First-principles data

tetragonal hafnia by PBE -> unit cell dimension a 3.604 Å, c lattice constant 5.264 Å, density 10.22 g/cm3, average nearest-neighbor distance ⟨d<sub>NN</sub>⟩ 2.069 Å, minimum pair distance r<sub>min</sub> around Hf sites 2.069 Å; vs experimental value: HfO2 (phase not stated): density = 10.01 g/cm³
C15 NaPt2 in Fd-3m, at 2.5 GPa by PBEsol -> unit cell dimension a 7.433 Å, density 13.36 g/cm3, average nearest-neighbor distance ⟨d<sub>NN</sub>⟩ 2.779 Å; vs experimental value: NaPt2 (C15 Cu2Mg type, Fd-3m) at ambient pressure: a = 7.48 Å
Cd<sub>3</sub>F<sub>2</sub>Br<sub>4</sub> in #139, at a pressure of 4.5 GPa by PBE -> unit cell dimension a 7.718 Å, c lattice constant 8.401 Å, density 4.612 g/cm3, average nearest-neighbor distance ⟨d<sub>NN</sub>⟩ 2.418 Å, shortest Cd–neighbor distance in the first coordination shell 2.100 Å, longest Cd bond length in the first coordination shell 2.672 Å
MgZnO<sub>2</sub> in #8, uniaxial strain ε = -0.75% along [100] by PBE -> unit cell dimension a 11.78 Å, cell length b 3.312 Å, c lattice constant 5.677 Å, density 4.128 g/cm3, average nearest-neighbor distance ⟨d<sub>NN</sub>⟩ 1.987 Å, shortest O–neighbor distance in the first coordination shell 1.979 Å
Pr<sub>2</sub>MgSnO<sub>6</sub> in #123, at a pressure of 2.5 GPa by PBEsol -> unit cell dimension a 3.927 Å, c lattice constant 7.907 Å, density 7.093 g/cm3, average nearest-neighbor distance ⟨d<sub>NN</sub>⟩ 2.086 Å, shortest Pr–neighbor distance in the first coordination shell 2.593 Å, longest Pr bond length in the first coordination shell 2.994 Å
GeSi<sub>4</sub> in #12, uniaxial strain ε = +2% along [010] by PBE -> unit cell dimension a 12.91 Å, cell length b 3.986 Å, c lattice constant 9.523 Å, density 2.890 g/cm3, average nearest-neighbor distance ⟨d<sub>NN</sub>⟩ 2.378 Å, shortest Si–neighbor distance in the first coordination shell 2.367 Å
Ga2LuAlO6 in R3, -2% uniaxial strain along [0001] by PBE -> unit cell dimension a 5.206 Å, c lattice constant 13.31 Å, density 6.974 g/cm3, average nearest-neighbor distance ⟨d<sub>NN</sub>⟩ 1.956 Å, shortest Lu–neighbor distance in the first coordination shell 2.145 Å, longest Lu bond length in the first coordination shell 2.360 Å
tetragonal BaLi2RbSe4 in I4mm by LDA -> unit cell dimension a 4.064 Å, c lattice constant 23.42 Å, density 4.744 g/cm3, average nearest-neighbor distance ⟨d<sub>NN</sub>⟩ 2.780 Å
NbPt<sub>2</sub>Se<sub>6</sub> in #12 by PBE+D3(BJ) -> unit cell dimension a 12.78 Å, cell length b 3.659 Å, c lattice constant 8.386 Å, density 8.314 g/cm3, average nearest-neighbor distance ⟨d<sub>NN</sub>⟩ 2.543 Å, lattice angle β of the conventional cell 102.9 degrees
Pt<sub>2</sub>GeSi in #26, uniaxial strain ε = -1.5% along [010] by PBE -> unit cell dimension a 3.715 Å, cell length b 6.006 Å, c lattice constant 5.767 Å, density 12.67 g/cm3, average nearest-neighbor distance ⟨d<sub>NN</sub>⟩ 2.449 Å, shortest Ge–neighbor distance in the first coordination shell 2.519 Å
InGaN2 in Cm by PBEsol -> unit cell dimension a 5.822 Å, cell length b 10.07 Å, c lattice constant 5.429 Å, density 6.650 g/cm3, average nearest-neighbor distance ⟨d<sub>NN</sub>⟩ 1.996 Å, lattice angle β of the conventional cell 90.00 degrees
NaLiTa<sub>2</sub>O<sub>6</sub> in #225, at a pressure of 2.5 GPa by PBEsol -> unit cell dimension a 7.851 Å, density 6.696 g/cm3, average nearest-neighbor distance ⟨d<sub>NN</sub>⟩ 2.125 Å, average Na-site bond length (12 nearest neighbors) 2.776 Å
SnGeSi<sub>2</sub>O<sub>8</sub> in #5 by r2SCAN -> unit cell dimension a 7.114 Å, cell length b 7.089 Å, c lattice constant 7.184 Å, density 3.442 g/cm3, average nearest-neighbor distance ⟨d<sub>NN</sub>⟩ 1.660 Å, lattice angle β of the conventional cell 90.11 degrees
chalcopyrite silver thiogallate, at a pressure of 1 GPa by PBEsol -> unit cell dimension a 5.630 Å, c lattice constant 10.44 Å, density 4.853 g/cm3, average nearest-neighbor distance ⟨d<sub>NN</sub>⟩ 2.332 Å, shortest Ag–neighbor distance in the first coordination shell 2.488 Å, longest Ag bond length in the first coordination shell 2.488 Å; vs experimental value: AgGaS2 (I-42d) at ambient pressure: density = 4.58 g/cm³; AgGaS2 (chalcopyrite, I-42d) at ambient pressure: a = 5.753, c = 10.28 Å
orthorhombic ZnSiN2 in Pna21, -1.5% uniaxial strain along [010] by PBE -> unit cell dimension a 5.309 Å, cell length b 6.215 Å, c lattice constant 5.086 Å, density 4.809 g/cm3, average nearest-neighbor distance ⟨d<sub>NN</sub>⟩ 1.821 Å, shortest Si–neighbor distance in the first coordination shell 1.744 Å; vs experimental value: ZnSiN2 (Pna21): a = 5.246, b = 6.28, c = 5.022 Å (powder XRD, on the paper's own axes)
CsCrP<sub>2</sub>Se<sub>7</sub> in #5 by PBE -> unit cell dimension a 9.229 Å, cell length b 10.30 Å, c lattice constant 7.441 Å, density 3.794 g/cm3, average nearest-neighbor distance ⟨d<sub>NN</sub>⟩ 2.396 Å, lattice angle β of the conventional cell 98.25 degrees
ScBiFe2O6 in R3, no spin by LDA -> unit cell dimension a 5.224 Å, c lattice constant 12.69 Å, density 7.670 g/cm3, average nearest-neighbor distance ⟨d<sub>NN</sub>⟩ 1.951 Å
AuCuSn<sub>2</sub> in #12, uniaxial strain ε = -2% along [001] by PBE -> unit cell dimension a 22.70 Å, cell length b 4.319 Å, c lattice constant 5.237 Å, density 9.662 g/cm3, average nearest-neighbor distance ⟨d<sub>NN</sub>⟩ 2.700 Å, shortest Au–neighbor distance in the first coordination shell 2.618 Å
MgTiO3 in P4mm by r2SCAN+D3(BJ) -> unit cell dimension a 3.685 Å, c lattice constant 4.494 Å, density 3.271 g/cm3, average nearest-neighbor distance ⟨d<sub>NN</sub>⟩ 1.875 Å; vs experimental value: MgTiO3 (geikielite, ilmenite type, R-3): density = 3.896 g/cm³ (299 K, X-ray diffraction)
Ba<sub>2</sub>STe in #166, (0001) biaxial strain, ε = +0.75% by r2SCAN -> unit cell dimension a 4.786 Å, c lattice constant 23.29 Å, density 4.683 g/cm3, average nearest-neighbor distance ⟨d<sub>NN</sub>⟩ 3.329 Å, shortest S–neighbor distance in the first coordination shell 3.278 Å, longest S bond length in the first coordination shell 3.278 Å
PbZn<sub>2</sub>PSb in #99 by r2SCAN -> unit cell dimension a 4.091 Å, c lattice constant 7.609 Å, density 6.400 g/cm3, average nearest-neighbor distance ⟨d<sub>NN</sub>⟩ 2.703 Å, shortest P–neighbor distance in the first coordination shell 2.580 Å, longest P bond length in the first coordination shell 2.580 Å
ScIn<sub>3</sub>N<sub>4</sub> in #8, (001) biaxial strain, ε = +1.6% by PBEsol -> unit cell dimension a 13.00 Å, cell length b 3.589 Å, c lattice constant 6.044 Å, density 6.007 g/cm3, average nearest-neighbor distance ⟨d<sub>NN</sub>⟩ 2.136 Å, shortest Sc–neighbor distance in the first coordination shell 2.108 Å
CoTiO<sub>2</sub>Br<sub>2</sub>, two-dimensional crystal, -1% in-plane uniaxial strain perpendicular to the shortest lattice vector by PBEsol -> unit cell dimension a 3.412 Å, cell length b 3.728 Å, average nearest-neighbor distance ⟨d<sub>NN</sub>⟩ 2.125 Å, distance between the outermost atomic planes 5.425 Å, shortest Br–neighbor distance in the first coordination shell 2.375 Å, longest Br bond length in the first coordination shell 2.600 Å
La3Al3N2O6 in Cm, -1.5% uniaxial strain along [010] by PBEsol -> unit cell dimension a 12.20 Å, cell length b 5.758 Å, c lattice constant 7.177 Å, density 4.980 g/cm3, average nearest-neighbor distance ⟨d<sub>NN</sub>⟩ 1.910 Å, shortest La–neighbor distance in the first coordination shell 2.299 Å
beta-MnAu by PBE -> unit cell dimension a 3.205 Å, density 12.71 g/cm3, average nearest-neighbor distance ⟨d<sub>NN</sub>⟩ 2.776 Å, shortest Mn–neighbor distance in the first coordination shell 2.776 Å, longest Mn bond length in the first coordination shell 2.776 Å; vs experimental value: a = 3.255 Å (β, CsCl type)
Hf<sub>2</sub>P<sub>3</sub>I<sub>3</sub> in #6 by PBE+D3(BJ) -> unit cell dimension a 5.791 Å, cell length b 3.794 Å, c lattice constant 9.130 Å, density 6.927 g/cm3, average nearest-neighbor distance ⟨d<sub>NN</sub>⟩ 2.622 Å, lattice angle β of the conventional cell 97.04 degrees
Y<sub>8</sub>CrIn<sub>3</sub> in #186 by PBE -> unit cell dimension a 10.60 Å, c lattice constant 6.909 Å
GaBN2 in P-62m, at 2 GPa by r2SCAN+rVV10 -> unit cell dimension a 4.918 Å, c lattice constant 6.154 Å, density 4.195 g/cm3, average nearest-neighbor distance ⟨d<sub>NN</sub>⟩ 1.556 Å, shortest Ga–neighbor distance in the first coordination shell 1.769 Å, longest Ga bond length in the first coordination shell 1.910 Å
Cr3Si in Pm-3n, at 8 GPa by PBE -> unit cell dimension a 4.473 Å, density 6.832 g/cm3, average nearest-neighbor distance ⟨d<sub>NN</sub>⟩ 2.302 Å, shortest Si–neighbor distance in the first coordination shell 2.500 Å, longest Si bond length in the first coordination shell 2.500 Å, (V − V<sub>0</sub>)/V<sub>0</sub> -3.008 %; vs experimental value: Cr3Si (A15, Pm-3n) at ambient pressure: density = 6430 kg/m³; Cr3Si (cubic, Pm-3n) at ambient pressure: a = 4.56 Å
zirconium titanate (ZrTiO<sub>4</sub>) in #11 by PBEsol -> unit cell dimension a 6.172 Å, cell length b 3.620 Å, c lattice constant 6.685 Å, density 4.954 g/cm3, average nearest-neighbor distance ⟨d<sub>NN</sub>⟩ 1.903 Å, lattice angle β of the conventional cell 114.3 degrees; vs experimental value: ZrTiO4 (orthorhombic, Pbcn): density = 5.15 g/cm³ (theoretical density from unit cell)
rokühnite (H<sub>4</sub>FeO<sub>2</sub>Cl<sub>2</sub>) by PBEsol -> unit cell dimension a 7.497 Å, cell length b 8.389 Å, c lattice constant 3.454 Å, density 2.527 g/cm3, average nearest-neighbor distance ⟨d<sub>NN</sub>⟩ 1.360 Å, lattice angle β of the conventional cell 99.96 degrees; vs experimental value: a = 7.352, b = 8.561, c = 3.637 Å (298 K, X-ray powder diffraction, on the paper's own axes), density = 2.358 g/cm³
KLiNb<sub>2</sub>Se<sub>4</sub> in #164 by PBEsol -> unit cell dimension a 3.522 Å, c lattice constant 14.81 Å, density 5.715 g/cm3, average nearest-neighbor distance ⟨d<sub>NN</sub>⟩ 2.684 Å, shortest K–neighbor distance in the first coordination shell 3.174 Å, longest K bond length in the first coordination shell 3.522 Å